Simulation summary

Calculations on orthorhombic Ag4 Au3 Sr2 (#69) (-0.75% uniaxial strain along [001]) with DFT (r2SCAN) yield a mean atomic volume of 22 A^3/atom. Calculations on rhombohedral Hf2 O6 Sn1 Sr1 (#146) with hybrid DFT (HSE06) yield a mean atomic volume of 16 A^3/atom. With DFT (PBEsol), we obtain for tetragonal Pb4 S3 Se2 Sn1 (#139) (at 1 GPa) a mean atomic volume of 26 A^3/atom. Calculations on orthorhombic Au1 In4 La2 Li1 (#38) with DFT (PBEsol) yield a mean atomic volume of 24 A^3/atom. With hybrid DFT (HSE06), we obtain for orthorhombic Al1 Fe14 Si1 (#65) (remark: doubtful) a mean atomic volume of 12 A^3/atom. Calculations on NdHI2 (R3m) with rVV10 (remark: not the ground state) yield a mean atomic volume of 29 A^3/atom. Calculations on Au2SnBi (Pmma) with DFT (r2SCAN) yield a mean atomic volume of 25 A^3/atom. When C22H12S4 (P-1) at ambient pressure is measured, the volume is 10.92 Å³/atom (93 K, diffraction). With rVV10, we obtain for triclinic C<sub>22</sub>H<sub>12</sub>S<sub>4</sub> (#2) (at 2 GPa) (remark: doubtful: the cell isn't fully relaxed) a mean atomic volume of 10 A^3/atom.